First-principles data

1. Mg6GeO8 in Fm-3m, biaxially strained by +1.6% in the (001) plane, cell otherwise fixed: BLYP (remark: doubtful) directionally averaged hole effective mass (harmonic mean) 2.663 m_0
2. Co2AlSi2 in P-3m1: MS0 electronic DOS in a window of about ±0.2 eV centered on the Fermi energy 0.288 states/eV per atom
3. C5FeO5 in C2/c, under an applied pressure of 6 GPa: r2SCAN+D3(BJ) electron effective mass 3.59 m_0
4. Co3Pd in Pmmn: PET-OMat-S (machine-learned potential) volume 12.1 Å³/atom
5. ilmenite CdSnO3, uniaxially strained by +1% along [11-20]: DD-RSH-CAM calculated band-gap energy 4.01 eV [observed: unstrained CdSnO3 (ilmenite, R-3): band gap 3.07 eV]
6. CClF3 in Cmc21: SevenNet-l3i5+D3(BJ) (machine-learned potential) volume 16.8 Å³/atom
7. La2RhPdB2N2 in C2: PET-OMat-S (machine-learned potential) volume 14.4 Å³/atom
8. CsSn2Br5 in I4/mcm, uniaxially strained by +3% along [110]: r2SCAN meta-GGA calculated min. direct gap 2.841 eV [observed: unstrained CsSn2Br5 (I4/mcm): optical gap 3.3 eV (powder, diffuse reflectance)]
9. MgCu2SiS4 in Pmn21, -1% biaxial strain in the (001) plane: GGA-PBEsol volume 18.1 Å³/atom [observed: unstrained MgCu2SiS4 (Pmn21): volume 18.83 Å³/atom (293 K, diffraction)]
10. Ag2NiCuAl6 in Amm2: PET-OMat-S (machine-learned potential) (remark: without LO-TO splitting) highest Γ-point phonon frequency 361 1/cm
11. Ti4MoGeSi2 in Imm2, (001)-plane biaxial strain: -2.4%: HSE06 hybrid DFT volume 14.6 Å³/atom
12. IrSn in Cmcm: PET-OMAD-S (machine-learned potential) ΔH_f -0.22 eV per atom